InGaSSe in R3m, -3% biaxial strain in the (0001) plane
functional: r²SCAN+D4
energy difference ΔE with respect to the unstrained lattice: 16.43 meV atom⁻¹
average in-plane stress (σxx + σyy)/2 (tensile > 0): -3.658 GPa

trigonal MgLu2C2 in P-3m1
functional: revTPSS
D(E) averaged from about 0.2 eV below to about 0.2 eV above EF: 0.048 states/eV per atom

tetragonal TiSi2C3 in I-4m2, -0.75% strain applied along the [001] axis
functional: DFT-r2SCAN
mean ε_trans: 0.221 %

rhombohedral Cd5ZnSSe5 in R3, biaxial ε∥ = -1%, (0001) plane
functional: PET-OMAD-S (machine-learned potential)
remark: without LO-TO splitting
highest phonon wavenumber at q = 0 (without LO–TO splitting): 276 cm-1

rhombohedral NaScS2 in R-3m, at the lattice parameters of NaAlS2
functional: Hartree-Fock
computed VBM–CBM gap: 8.9 eV

HgZn4S3Te2 in Imm2
functional: Stillinger-Weber (force field)
remark: without LO-TO splitting
highest phonon wavenumber at q = 0 (without LO–TO splitting): 438 cm-1

monoclinic AuTe2S in Cm
functional: rVV10
average volume per atom: 27 A^3/atom

LiAl2 in Fm-3m
functional: DFT-PBEsol
average volume per atom: 18 A^3/atom

cubic Au2Sb in Fm-3m
functional: DFT-PBEsol
remark: without LO-TO splitting
highest phonon wavenumber at q = 0 (without LO–TO splitting): 124 cm-1

monoclinic BiTaO4 in Cm
functional: RPA@r²SCAN
heat of formation: -2.3 eV per atom

stannite Cu2ZnSiTe4, at 6 GPa
functional: DD-RSH-CAM
computed VBM–CBM gap: 1.3 eV
experiment: Cu2ZnSiTe4 (stannite, I-42m) at ambient pressure: band gap 1.47 eV (300 K, direct)

PdNi2Sn in P4/mmm
functional: DFT-PBEsol
average Fermi velocity: 1.646 10⁵ m/s
Voigt–Reuss–Hill shear modulus: 79.23 GPa
E_VRH: 208.1 GPa
elastic tensor component C11: 269.3 GPa
elastic tensor component C12: 146.3 GPa
elastic tensor component C13: 147.4 GPa

monoclinic LaYTl2S4 in P2/m, biaxial ε∥ = +0.8%, (001) plane
functional: DFT-HSE06
computed VBM–CBM gap: 2.3 eV

tetragonal LaAgMg4In in P4/mmm
functional: DFT-HSE06
D(E) averaged from about 0.4 eV below to about 0.4 eV above EF: 0.414 states/eV per atom
highest Γ-point phonon frequency of the simulation cell: 240.1 cm-1

monoclinic NiPdAg2O4 in P2/m
functional: PET-OMAD-S (machine-learned potential)
incompressibility: 130 GPa

monoclinic Mg2CdC3N6 in C2/m
functional: DFT-PBEsol
remark: doubtful: two programs disagree under PBEsol
κl,avg (300 K): 7.359 W/(m·K)
directionally averaged lattice thermal conductivity at room temperature without isotope scattering: 7.423 W/(m·K)

cubic ZrTiMn4 in F-43m
functional: mBEEF
remark: doubtful
computed VBM–CBM gap: 0.0 eV

tetragonal Ti4Mo4C3N in I4mm
functional: rSCAN
D(E) averaged from about 0.4 eV below to about 0.4 eV above EF: 0.347 states/eV per atom

hexagonal SiC in P-6m2, -1% strain applied along the [11-20] axis
functional: rev-vdW-DF2
remark: without LO-TO splitting
highest phonon wavenumber at q = 0 (without LO–TO splitting): 1012 cm-1
experiment: unstrained SiC (3-layer polytype, F-43m): highest zone-centre phonon 795 cm⁻¹ (Raman)

orthorhombic SrAuBi in Cmc2_1
functional: TASK
computed VBM–CBM gap: 0.0 eV

trigonal ZrTiSnS6 in P3m1, +2% strain applied along the [11-20] axis
functional: rVV10
uniaxial stress (tension positive): 2.207 GPa

GaAl3N3As in Cm
functional: DFT (LDA)
average volume per atom: 13 A^3/atom

trigonal HgAlSI in P3m1
functional: DFT-PBEsol
remark: doubtful: it relaxed to a cell whose proportions differ from the given one's by over 8%
elastic tensor component C13: 5.04 GPa
elastic tensor component C33: 18.84 GPa
elastic tensor component C44: 4.01 GPa
Hill-averaged Poisson ratio: 0.266

monoclinic Sr3Al2As4 in C2/c, biaxial ε∥ = +1.5%, (100) plane
functional: TASK
computed VBM–CBM gap: 2.3 eV